In the lab, unstrained Ti (P63/mmc) shows a volume of 17.66 Å³/atom (diffraction). At the AM05 level, hcp Ti (biaxially strained by +2.4% in the (10$\bar{1}$0) plane) shows a volume per atom of 17.1 A^3/atom.

According to PET-MAD-S 1.6 (machine-learned potential), PbCd$_2$ZnSe$_4$ [Pm, No. 6] (remark: without LO-TO splitting) has a highest optical phonon frequency at Γ of 210 cm⁻¹.